Within PET-OMat-S (machine-learned potential), a neutral Ga-on-Na antisite in NaIn2GaF6 (Fm-3m) (40-atom cell, from the pure elements) is found to have an E_form of 3.06 eV. Within TM, N5 Nb4 (I4/m, #87) (remark: doubtful: it includes the strain energy of another functional's geometry) is found to have a formation enthalpy of -1.16 eV atom⁻¹. Within r2SCAN+SOC, the (100) surface of CsHgBrI2 (P21/m) (7.8 Å film) (remark: doubtful: it includes the strain energy of another functional's geometry) is found to have a specific surface energy of 0.06 J m⁻². Cu1 Pt1 Sb1 (Cmce, #64) was studied in DFT-HSE06 (remark: doubtful: it includes the strain energy of another functional's geometry), where its formation enthalpy equals -0.33 eV atom⁻¹. The Vac_Pd⁰ defect in Ca1 Ga2 Pd1 Pt1 (I-4m2, #119) (25-atom cell, μi = μi(pure element)) was studied in DFT (LDA) (remark: doubtful: it includes the strain energy of another functional's geometry), where its E_form equals 1.45 eV. Within rev-vdW-DF2, a (001)-oriented film of Ag1 Ir1 Mo1 W1 (~10 Å thick, indexed on the ordered crystal's axes, outermost Mo replaced by Ru) is found to have an electron work function of 5.12 eV. Within DFT-r2SCAN, the Ge2 Mg4 Pd1 Pt1 (11-20) surface (P-6m2, #187) (8.8 Å thick layer) is found to have a ⟨dNN⟩ of 2.627 angstrom, a film thickness measured between the outermost atomic centers of 6.986 angstrom and a shortest nearest-neighbor distance of 2.412 angstrom. Within AM05, the Mg_Zn⁰ defect in Mg9 Sr3 Zn2 (Immm, #71) (42-atom cell, μi = μi(pure element)) (remark: doubtful: it includes the strain energy of another functional's geometry) is found to have an E_form of 0.15 eV. Within TASK, the Cl_O defect (4-fold site) in Cr1 K1 O8 S2 (P-3, #147) (1 of 24 replaced) is found to have a total magnetization of the cell of 10 μB and a max. atomic spin moment ms of 3.088 μB. The Vac_Mg⁰ defect in Al3 In1 Mg2 O8 (C2/m, #12) (28-atom cell, μi = μi(pure element)) was studied in AM05 (remark: doubtful: it includes the strain energy of another functional's geometry), where its E_form equals 8.46 eV. the Co1 Ni2 Sn4 (001) surface (C2/m, #12) (15.0 Å thick layer) was studied in SevenNet-0 (machine-learned potential), where its specific surface energy equals 0.63 J m⁻². Al5 Cu3 Ir1 Ru1 (Cm, #8) was studied in HSE03, where its calculated Eg equals 0.00 eV. the Co1 Pt3 (11-20) surface (R-3m, #166) (8.2 Å thick layer) was studied in SOGGA (remark: doubtful: it includes the strain energy of another functional's geometry), where its specific surface energy equals 2.59 J m⁻². Within r2SCAN+rVV10, a neutral Al-on-Sb antisite (site 1 of 4) in Ga4AlAsSb4 (Imm2) (30-atom cell, from the pure elements) (remark: doubtful: it includes the strain energy of another functional's geometry) is found to have an E_form of 2.40 eV. The Cu_Au defect (site 2 of 4) in Au9 Pd1 Pt2 (P4/mmm, #123) (1 of 18 replaced) was studied in DFT-r2SCAN, where its density of electronic states g(E) within roughly 0.4 eV on either side of the Fermi level equals 0.394 states/eV per atom. Within DFT-r2SCAN, Ti substituting for Sc (site 3 of 4) in Y2Sc4O9 (Cm) (1 in 8) is found to have a total magnetization of the cell of 1 μB and a max. atomic spin moment ms of 0.680 μB. As3 Ca4 La2 O2 (I4/mmm, #139) was studied in optB86b-vdW (remark: doubtful), where its density of electronic states g(E) within roughly 0.4 eV on either side of the Fermi level equals 0.255 states/eV per atom. A (100)-oriented film of Ge1 La2 Pd2 (~11 Å thick, indexed on the ordered crystal's axes, outermost La replaced by Y) was studied in DFT-r2SCAN, where its electron work function equals 3.23 eV. Within OFR2, the Vac_Au⁰ defect (site 1 of 3) in Al3 Au4 La2 Si1 (P-4m2, #115) (30-site supercell) is found to have a density of electronic states g(E) within roughly 0.4 eV on either side of the Fermi level of 0.510 states/eV per atom. The Vac_Mg⁰ defect in Ga3 Mg1 Y4 (P4/mmm, #123) (32-site supercell) was studied in DFT (LDA), where its density of electronic states g(E) within roughly 0.4 eV on either side of the Fermi level equals 0.625 states/eV per atom. Within HSEsol, Cr1 Ir4 Mn1 Ti6 (Amm2, #38) is found to have a density of electronic states g(E) within roughly 0.4 eV on either side of the Fermi level of 0.264 states/eV per atom. Within r2SCAN+D3(BJ), the Sb_Te defect in tetradymite (Bi2Te2S) (1 of 14 replaced) is found to have a calculated largest gap near EF of 0.450 eV and a calculated gap between the highest occupied and lowest unoccupied levels of 0.000 eV. Experimentally, undoped Bi2Te2S (R-3m) has a band gap of 0.22 eV (polycrystal, from the Seebeck coefficient against temperature). the Ga3 Nb4 Ta1 (101) surface (I4/mcm, #140) (4.5 Å thick layer) was studied in DFT-HSE06 (remark: doubtful: the average over energy may be far from the value at the Fermi level itself, and can even change the other way), where its density of electronic states g(E) within roughly 0.2 eV on either side of the Fermi level equals 0.538 states/eV per atom. Within PET-OMat-S (machine-learned potential), Ge1 Pt5 Sc1 (P4/mmm, #123) is found to have a mean atomic volume of 16.5 Å^3/atom.